{"formula": "LiH", "sg": "P63/mmc", "experimental value": "LiH (Fm-3m): formation enthalpy -90.54 kJ/mol, or -0.4692 eV/atom (powder, 298.15 K, National Bureau of Standards evaluation of thermochemical measurements)", "xc": "r2SCAN meta-GGA", "ΔHf [eV atom⁻¹]": -0.45}
{"formula": "B3AsSe6", "sg": "R-3, no. 148", "xc": "r2SCAN meta-GGA", "ΔHf [eV atom⁻¹]": -0.13}
{"formula": "K2P2S6", "sg": "Immm", "xc": "optB86b-vdW", "ΔHf [eV atom⁻¹]": -0.71}
{"formula": "NaNb3B8", "sg": "Fmmm, no. 69", "xc": "r2SCAN meta-GGA", "ΔHf [eV atom⁻¹]": -0.57}